YbAs [Fm-3m] by BEEF-vdW => spin contribution to the Yb magnetic moment 0.00 μB [measured: ordered moment = 0.85 μB (for Yb)]
YbAgGe [P-62m] by vdW-DF2 => spin contribution to the Yb magnetic moment 0.00 μB [measured: ordered moment = 1.62 μB (for Yb, neutron diffraction)]
zircon-type ytterbium vanadate by MS2 => spin contribution to the Yb magnetic moment 0.95 μB
YbPO4 [I41/amd] by revPBE => spin contribution to the Yb magnetic moment 0.79 μB
orthoferrite YbFO by r2SCAN+rVV10 => spin contribution to the Yb magnetic moment 0.90 μB, spin contribution to the Fe magnetic moment 3.75 μB
Ba2YbTaO6 [Fm-3m] by DFT-PBEsol => spin contribution to the Yb magnetic moment 0.83 μB
Sr2YbNbO6 [P21/c] by DFT (r2SCAN) => spin contribution to the Yb magnetic moment 0.94 μB
ytterbium dititanate (Yb<sub>2</sub>Ti<sub>2</sub>O<sub>7</sub>) [Fd-3m] by HSE06+D3 => spin contribution to the Yb magnetic moment 0.97 μB [measured: ordered moment = 0.87 μB (for Yb, neutron powder diffraction)]